compound & space group & case & method & remark & result & measured \\
\hline
K2NiF4-type Ba2ZrO4 & - & shear strain of +4.5% between the [110] and [001] directions & rigid-ion Morse (force field) & - & E_strained − E_unstrained 3.225 meV per atom; shear stress τ 1.360 GPa & - \\
tetragonal MnFe2Pd3 & P4/mmm, No. 123 & - & DFT-r2SCAN & not the ground state & wavenumber of the lowest-lying optical phonon at the Brillouin zone centre (negative if imaginary) 79.96 cm-1 & - \\
tetragonal Hf2Zr3In & P4/mmm, No. 123 & - & MS-B86bl & - & volume 22.5 Å³ per atom & - \\
AlPbO3 & P-31m & - & DFT-r2SCAN & - & m_h* (harmonic average over directions) 0.185 mₑ & - \\
tetragonal AgAlGeO4 & I-4, No. 82 & - & DFT-PBEsol & - & G_H 24.52 GPa; E_VRH 66.45 GPa; elastic stiffness c11 108.4 GPa; elastic stiffness c12 57.33 GPa; elastic stiffness c13 66.31 GPa & - \\
triclinic YLu3S8 & P1, No. 1 & - & DFT-PBEsol & - & theoretical density 5.680 g/cm3; nearest-neighbor distance averaged over all atoms 2.467 Å; unit-cell parameter a 4.809 Å; cell parameter along the b axis 7.586 Å; c-axis length 8.222 Å; average distance from the Lu site to its 7 nearest neighbors 2.719 Å & - \\
tetragonal La2GaNiB2N2 & P-4m2, No. 115 & - & DFT-HSE06 & without LO-TO splitting & highest optical phonon frequency at Γ 1039 cm-1 & - \\
trigonal Hg3Ga3Te2SeI3 & P31m, No. 157 & - & PET-OMat-S+D3(BJ) (machine-learned potential) & - & wavenumber of the lowest-lying optical phonon at the Brillouin zone centre (negative if imaginary) 26.50 cm-1 & - \\
Ti3Ag & Pm-3n & -3% biaxial strain in the (001) plane, other dimensions held & DFT-r2SCAN & - & DOS within ~0.2 eV of E_F 1.040 states/eV per atom; E_strained − E_unstrained 31.01 meV per atom; mean in-plane stress σ_∥ (positive = tensile) -10.72 GPa & - \\
rhombohedral AuRhS2 & R-3m, No. 166 & - & DFT-PBEsol & - & formation energy per atom -0.43 eV per atom & - \\
rhombohedral KBrCl2 & R-3m, No. 166 & shear strain of +1.5% between the [1-100] and [0001] directions & DFT (LDA) & - & calculated min. direct gap 2.395 eV & - \\
rhombohedral HgCd2S2Se & R3m, No. 160 & - & DFT-r2SCAN & - & volume 26.7 Å³ per atom & - \\
trigonal InGaAl4P6 & P3m1, No. 156 & - & DFT-PBEsol & - & electron effective mass m* 0.38 mₑ & - \\
tetragonal W4MoC4 & I4/m, No. 87 & - & LDA+SOC & - & DOS within ~0.2 eV of E_F 0.555 states/eV per atom & - \\
Cd2Ga2S5 & P-3m1 & - & rVV10 & - & formation energy per atom -0.71 eV per atom & - \\
C2H3CuClN & P21/m & on the lattice of C2H3AuClN & rVV10 & - & calculated min. direct gap 3.181 eV & - \\
In3Al2PSb4 & R3m & +3% biaxial strain in the (0001) plane, other dimensions held & PET-OMat-S (machine-learned potential) & without LO-TO splitting & highest optical phonon frequency at Γ 387 cm-1 & - \\
rhombohedral SrCaNCl & R-3m, No. 166 & - & DFT-PBEsol & - & wavenumber of the lowest-lying optical phonon at the Brillouin zone centre (negative if imaginary) 53.29 cm-1; mean high-frequency relative permittivity 4.814; zero-frequency electronic refractive index (directional average) 2.194; n_e − n_o -0.096 & - \\
monoclinic Li2HgSiS3Te & Cm, No. 8 & - & MACE-MPA-0 (machine-learned potential) & - & bulk elastic modulus 31 GPa & - \\
Sc2S3 & C2/c & - & DFT-r2SCAN & - & G_H 43.65 GPa; E_VRH 107.1 GPa; polycrystalline Poisson's ratio ν (Hill average) 0.227; polycrystalline P-wave velocity 6.532 km/s; shear sound speed (polycrystalline) 3.880 km/s & - \\
monoclinic Na2LiVS2Se2 & P2, No. 3 & - & DFT-r2SCAN & - & electron effective mass m* 2.36 mₑ & - \\
Ba2ZnCd3O6 & C2 & - & DFT-r2SCAN & doubtful & m_h* (harmonic average over directions) 1.060 mₑ & - \\
orthorhombic Cu2PtNi & Pmmm, No. 47 & - & DFT-PBEsol & - & Debye temperature Θ_D from the average sound velocity 325.7 K & - \\
SiF4 & I-43m & at 4 GPa & DFT (LDA) & - & calculated min. direct gap 8.333 eV & - \\
ScAg3As2O8 & C2/m & - & DFT-r2SCAN & - & mean high-frequency relative permittivity 4.080; zero-frequency electronic refractive index (directional average) 2.020 & - \\
trigonal Hf5S2Se6Te2 & P3m1, No. 156 & - & DFT (LDA) & doubtful: it includes the strain energy of another functional's geometry & formation energy per atom -1.25 eV per atom & - \\
orthorhombic V3CN2 & Amm2, No. 38 & using the Ta3CN2 cell parameters & TM & - & DOS within ~0.2 eV of E_F 0.335 states/eV per atom & - \\
tetragonal CaN2 & I4/mmm, No. 139 & - & DFT-r2SCAN & - & theoretical density 2.959 g/cm3; nearest-neighbor distance averaged over all atoms 1.621 Å; unit-cell parameter a 3.578 Å; c-axis length 5.968 Å; average distance from the Ca site to its 10 nearest neighbors 2.557 Å & a = 3.575, c = 5.984 Å (298 K, powder X-ray diffraction) \\
tetragonal La2FeAlO6 & I4/m, No. 87 & (001) biaxial strain, ε = +3% & DFT-HSE06 & not the ground state; without LO-TO splitting & highest optical phonon frequency at Γ 740 cm-1 & - \\
Sc2NS & R-3m & - & DFT-PBEsol & - & unit-cell parameter a 3.338 Å; c-axis length 17.30 Å; theoretical density 4.059 g/cm3; nearest-neighbor distance averaged over all atoms 2.337 Å & - \\
Mn5As & Cmmm & - & DFT-PBEsol & doubtful & DOS within ~0.2 eV of E_F 0.890 states/eV per atom; spin polarization near the Fermi level 4.83 %; G_H 95.73 GPa; E_VRH 249.0 GPa; largest local magnetic moment (spin contribution) 2.396 Bohr magnetons; polycrystalline Poisson's ratio ν (Hill average) 0.300 & - \\
MoSi2-type Ti2Pd & I4/mmm, No. 139 & (100) biaxial strain, ε = -4.5% & PET-OMat-S (machine-learned potential) & without LO-TO splitting & highest optical phonon frequency at Γ 321 cm-1 & - \\